Ta2AsO6F (Imma); r²SCAN; volume 14 Å³ per atom
Li2AgGa (F-43m); r²SCAN; volume 15 Å³ per atom
YGeTe4 (Cmc21); r2SCAN+rVV10; volume 32 Å³ per atom
La3AlO6 (lanthanum aluminum oxide) (Cmc21); r2SCAN+rVV10; volume 15 Å³ per atom
CaMg8 (I4/mmm); r²SCAN; volume 24 Å³ per atom
Pr3Pd7As4 (C2/m); r²SCAN; volume 19 Å³ per atom
La3Pt4In7 intermetallic (C2/m); r²SCAN; volume 23 Å³ per atom
KNaO (P4/nmm); r²SCAN; volume 16 Å³ per atom
ZnAuF5 (zinc gold fluoride) (P-1); r²SCAN; volume 14 Å³ per atom
Mg2GeSiN4 (Pmn21); r2SCAN+rVV10; volume 11 Å³ per atom
Ti3NiZnMgO9 (P3); r2SCAN+U; volume 10 Å³ per atom
BrF3 (Cmc21); HSE06+D3; volume 17 Å³ per atom [expt.: volume = 16.07 Å³/atom (diffraction)]
RhTh3Te2 (rhodium thorium telluride) (C2/m); r2SCAN+rVV10; volume 30 Å³ per atom
Mg3MnTe4 (P-4m2); r2SCANh; volume 33 Å³ per atom
Sc2BiO (scandium bismuth oxide) (P4/nmm); r2SCAN+rVV10; volume 19 Å³ per atom
ScIn2Se4 (scandium indium selenide) (R-3m); r2SCAN+rVV10; volume 27 Å³ per atom
VPd6Al intermetallic (P4/mmm); GGA-PBEsol; volume 14 Å³ per atom
TiMoN2 (titanium molybdenum nitride) (P63/mmc); r²SCAN; volume 10 Å³ per atom
ZnAg2GeSeS3 (Cm); r²SCAN; volume 22 Å³ per atom
MoMn2B4 (molybdenum manganese boride) (Immm); r²SCAN; volume 9 Å³ per atom
Y2FeAl3 intermetallic (R-3m); r²SCAN; volume 19 Å³ per atom
Na3Hg4Tl2 intermetallic (Cccm); r²SCAN; volume 25 Å³ per atom
Ba3Mg4Sn4 (Immm); r²SCAN; volume 31 Å³ per atom
Cr2UO6 (P-31m); r²SCAN; volume 11 Å³ per atom [expt.: volume = 11.07 Å³/atom (diffraction)]
KInTe2 (I4/mcm); HSE; volume 35 Å³ per atom [expt.: volume = 33.78 Å³/atom (296 K, diffraction)]
HoSeF (Pnma); rev-vdW-DF2; volume 21 Å³ per atom
Cu2ZnIn2S5 (copper zinc indium sulfide) (Cm); r²SCAN; volume 21 Å³ per atom
PtGeSe (Pca21); rev-vdW-DF2; volume 19 Å³ per atom [expt.: volume = 18.24 Å³/atom (diffraction)]
Ti8C5 (R-3m); GGA-PBEsol; volume 12 Å³ per atom
YNi4Ge2 (Pnma); r²SCAN; volume 14 Å³ per atom
MgTiPt2 (P4/mmm); r²SCAN; volume 15 Å³ per atom
EuLi2SiS4 (I-42m); r²SCAN; volume 20 Å³ per atom